DFT results

When orthorhombic BaSnRuO₅ in Pbam is calculated with r2SCAN, the volume is 14.3 Å³/atom.
When rhombohedral LiBa₄LaIr₂O₁₂ in R-3m is calculated with r2SCAN, the volume is 14.8 Å³/atom.
When FeAlSb in F-43m is calculated with r²SCAN+rVV10, the volume is 18.1 Å³/atom.
We ran r2SCAN on K2SiP2 in Ibam and found that its volume is 27.2 Å³/atom.
When tetragonal MoIr in P4/mmm (spin-restricted) is calculated with r2SCAN, the volume is 14.8 Å³/atom. In experiments on MoIr (Pmma), the volume is 14.64 Å³/atom (diffraction).
When triclinic Ca₂TaTe₄ in P1 is calculated with r2SCAN, the volume is 31.4 Å³/atom.
When orthorhombic MnInO(AsO₄) in Pnnm is calculated with r²SCAN+U+rVV10, the volume is 14.7 Å³/atom.
We ran r2SCAN on Fe2Co2Ge in R-3m and found that its volume is 11.6 Å³/atom.